First-principles data

## Br6Na2W (R-3)
r²SCAN+rVV10 results
volume: 28.5 Å³/atom

## MgPb5 (C2/m)
r2SCAN results
density ρ: 9.86 g/cm3
decomposition energy (negative if stable): 40 meV atom⁻¹
cohesive energy (E_coh): 2.64 eV atom⁻¹
DOS at EF: 0.48 per eV per atom

## double perovskite CuO6Sr2W
r2SCAN results
density ρ: 6.94 g/cm3
decomposition energy (negative if stable): 15 meV atom⁻¹
cohesive energy (E_coh): 5.76 eV atom⁻¹

## AlBaHg (Pnma)
LDA results
formation energy from the elements: -0.45 eV atom⁻¹

## TlMo3Te3 (P63/m)
r²SCAN+rVV10 results
formation energy from the elements: -0.34 eV atom⁻¹

## Li2O (P-62m)
r2SCAN results
volume: 7.5 Å³/atom
experiment: Li2O (Fm-3m): volume = 8.26 Å³/atom (diffraction)

## Cs4IrNi3O8 (C2/m)
r2SCAN results
volume: 20.2 Å³/atom

## Cl8S4Se4 (I4)
r²SCAN+D4 results
calculated direct band gap: 2.39 eV